B2 MnRh: theory against experiment

Lattice constant a: calculated: DFT-r2SCAN 3.022 Å; DFT-PBEsol 2.988 Å; DFT-PBE 3.033 Å; DFT (LDA) 2.954 Å | experiment: 3.051 Å (CsCl type (B2), X-ray diffraction); 3.044 Å (β, CsCl type)
Volume: calculated: CHGNet 0.3.0 (machine-learned potential) 14.02 Å³/atom; MS2 13.69 Å³/atom; r2SCAN+rVV10 13.69 Å³/atom; DFT-r2SCAN 13.87 Å³/atom; SevenNet-0 (machine-learned potential) 14.07 Å³/atom; DFT-HSE06 14.68 Å³/atom; DFT-PBEsol 13.33 Å³/atom; optB88-vdW 13.83 Å³/atom; DFT (LDA) 12.88 Å³/atom; SevenNet-l3i5 (machine-learned potential) 14.05 Å³/atom; optPBE-vdW 14.02 Å³/atom; HSEsol 13.92 Å³/atom; DFT-PBE 13.95 Å³/atom; AM05 13.23 Å³/atom | experiment: 14.20 Å³/atom (diffraction); 14.10 Å³/atom (diffraction)